DFT results

We ran HSE06+D3(BJ)-ATM on ScCdInO4 [R3m] (at 7.5 GPa) and found that its calculated bandgap energy is 2.87 eV. We ran WC on ordered InAs0.2Sb0.8 [R3m] (on the lattice of Ga5AsSb4) and found that its calculated bandgap energy is 0.00 eV. When Ca3AsSb [Pm-3m] (+1.2% uniaxial strain along [110]) is calculated with GW (G0W0@PBE), the calculated bandgap energy is 0.91 eV. We ran GW (G0W0@PBEsol) on ScIn2BN4 [P3m1] and found that its calculated bandgap energy is 1.26 eV. We ran revPBE on ordered Ag3Sn0.5Ge0.5 [Pmm2] and found that its calculated bandgap energy is 0.00 eV. When orthorhombic BaBr2 is calculated with HSE06@PBE, the calculated bandgap energy is 5.55 eV. We ran HSE06@PBE on ordered W0.5Mo0.5S0.75Se1.25 [P3m1] (+1.5% biaxial strain in the (0001) plane) and found that its calculated bandgap energy is 1.06 eV. We ran WC on CuO [P4_2/mmc] (-1.2% biaxial strain in the (001) plane) and found that its calculated bandgap energy is 0.00 eV. We ran DFT (PBEsol) on NbMoAs2 [P-6m2] (+3.6% shear strain between [1-100] and [11-20]) and found that its calculated bandgap energy is 0.00 eV. When NbFe6Ge6 [P6/mmm] (no spin) is calculated with DFT (PBE), the calculated bandgap energy is 0.00 eV. When Ti2Mo2CN3 [P3m1] (-1% uniaxial strain along [0001]) is calculated with rev-vdW-DF2, the calculated bandgap energy is 0.00 eV. When Hf3SiO8 [C2/m] is calculated with HSE06 hybrid DFT, the calculated bandgap energy is 4.32 eV. We ran DFT (PBEsol) on cubic SrTiO3 [Pm-3m] and found that its calculated bandgap energy is 1.85 eV. Experimentally, it has a band gap of 3.25 eV (perovskite, ellipsometry). We ran DFT (PBE) on TiSi3O8 [R-3m] (R-3m order with 38% unlike pairs) and found that its calculated bandgap energy is 3.92 eV. We ran PBE+D3 on In4B4As3Bi5 [Pmm2] (on the lattice of In4B4As3Sb5) and found that its calculated bandgap energy is 0.00 eV. When BiBr3 [P6_322] (-1.5% biaxial strain in the (0001) plane) is calculated with HSE06@PBE, the calculated bandgap energy is 2.51 eV.